LaS (100)/hexagonal CuAlO<sub>2</sub> (10-10) Schottky contact | r²SCAN+rVV10 with HSE06 band edges (remark: this method failed a lab check: a barrier's change between two metals on one substrate) | n-type SBH: 0.858 eV | p-type SBH: 2.64 eV
Ag<sub>2</sub>SiS<sub>3</sub> (10-1)/YI<sub>3</sub> (0001) | r²SCAN+rVV10 | separation work: 0.170 J/m^2 | shortest interatomic distance across the interface: 2.98 Å | interface dipole potential: 0.487 eV
PtSe<sub>2</sub>/MgPSe<sub>3</sub> van der Waals heterostructure | r²SCAN+rVV10 | interfacial binding energy (E<sub>b</sub>): 13.0 meV/Å² | interlayer distance d: 3.53 Å | interface dipole energy: 0.113 eV
AcBr<sub>3</sub> (10-11)/tetragonal BaTiO<sub>3</sub> (100) | r²SCAN+rVV10 | separation work: 0.800 J/m^2 | shortest interatomic distance across the interface: 2.55 Å | interface dipole potential: 0.897 eV
Ba<sub>3</sub>P<sub>2</sub>O<sub>8</sub> (0001)/tetragonal BaTiO<sub>3</sub> (100) stack | r²SCAN+rVV10 with HSE06 band edges | VBO (Ba<sub>3</sub>P<sub>2</sub>O<sub>8</sub> − BaTiO<sub>3</sub>): -0.759 eV | CBO (Ba<sub>3</sub>P<sub>2</sub>O<sub>8</sub> − BaTiO<sub>3</sub>): 3.01 eV
CaAuGa (space group Pnma) | r²SCAN | net magnetic moment μ: 0.0 μ_B/atom
Ag (110)/NbBO<sub>4</sub> (110) | r²SCAN+rVV10 (remark: this method failed a lab check: work of separation) | separation work: 0.615 J/m^2
InSb (110)/Ca<sub>3</sub>SnO (110) | r²SCAN+rVV10 | separation work: 1.21 J/m^2 | shortest interatomic distance across the interface: 3.08 Å | interface dipole potential: 2.28 eV
TiNBr on WSSe | HSE06 with r²SCAN's spin-orbit shift (remark: unreliable, as it has next to no gap) | theoretical E<sub>g</sub>(WSSe): 1.90 eV | theoretical E<sub>g</sub>(TiNBr): 1.60 eV
Tb on top of SiGe (110) | r²SCAN | interface energy: -2.44 J/m^2
GaSb (110)/SrCN<sub>2</sub> (11-20) stack | r²SCAN+rVV10 with HSE06 band edges | VBO (GaSb − SrCN<sub>2</sub>): 2.54 eV | CBO (GaSb − SrCN<sub>2</sub>): -1.25 eV
Hf<sub>5</sub>Ge<sub>3</sub> (10-10)/YNiSb (110) Schottky contact | r²SCAN+rVV10 with HSE06 band edges (remark: this method failed a lab check: a barrier's change between two metals on one substrate) | n-type SBH: 0.191 eV | p-type SBH: 0.209 eV
monolayer SnS2 on Cd(10-10) | r²SCAN+rVV10 | vacuum-level shift ΔE<sub>vac</sub> upon sheet adsorption: 0.956 eV
Fe<sub>5</sub>Ir<sub>3</sub> (space group Cmmm) | r²SCAN (remark: the crystal is unstable) | energy liberated by reaction with solid Al: 1.96 eV per Al atom
PtTeSe on HfSe2 | HSE06 with r²SCAN's spin-orbit shift | theoretical E<sub>g</sub>(HfSe<sub>2</sub>): 1.13 eV | theoretical E<sub>g</sub>(PtTeSe): 1.13 eV
Fm-3m RbBr(100) on P2/c ZnWO4(010) | r²SCAN+rVV10 | separation work: 0.573 J/m^2 | shortest interatomic distance across the interface: 2.79 Å | interface dipole potential: -1.39 eV
Y<sub>2</sub>Zn<sub>2</sub>Te (space group R-3m) | r²SCAN | incompressibility: 66 GPa
bilayer CrAsS<sub>4</sub> | r²SCAN+rVV10 (remark: this method failed a lab check: work of separation) | interfacial work of separation: 0.265 J/m^2
Si (111)/ThO<sub>2</sub> (111) stack, lattice match 3 | r²SCAN+rVV10 with HSE06 band edges | VBO (Si − ThO<sub>2</sub>): 3.18 eV | CBO (Si − ThO<sub>2</sub>): -1.74 eV
sodium cyanate (space group R3m) | r²SCAN | volume per atom: 14 A^3/atom; vs expt.: volume = 13.93 Å³/atom (diffraction)
bilayer NiPSe<sub>3</sub> | r²SCAN+rVV10 (remark: this method failed a lab check: work of separation) | interfacial work of separation: 0.274 J/m^2
Bi<sub>2</sub>O<sub>2</sub>Se (112)/ScAl<sub>3</sub>N<sub>4</sub> (010) [wurtzite (11-20)] | r²SCAN+rVV10 | separation work: 1.00 J/m^2 | shortest interatomic distance across the interface: 1.78 Å | interface dipole potential: 0.110 eV
LaGa<sub>2</sub>Al<sub>2</sub> (space group I4/mmm) | r²SCAN | density: 5.44 g/cc | ΔE vs. competing phases: -17 meV/atom | cohesive energy E<sub>c</sub>: 3.91 eV/atom | DOS at the Fermi level: 0.45 per eV per atom
ZrSi<sub>2</sub> (001)/ZrSiO<sub>4</sub> (110) Schottky contact | r²SCAN+rVV10 with HSE06 band edges (remark: this method failed a lab check: a barrier's change between two metals on one substrate) | n-type SBH: 1.38 eV | p-type SBH: 5.10 eV